Simulation summary

Measurements on unstrained Ti3Au (Pm-3n) find a volume of 16.54 Å³/atom (diffraction). At the EAM (force field) level, beta-Ti$_3$Au (-0.8% biaxial strain in the (001) plane) shows an atomic volume of 18.2 Å3/atom.
Measurements on unstrained NaNbO3 (Pbcm) find a volume of 11.89 Å³/atom (diffraction). At the PET-OMat-S (machine-learned potential) level, NaNbO$_3$ (R3m, rhombohedral) (+2.4% biaxial strain in the (11-20) plane) shows an atomic volume of 13.5 Å3/atom.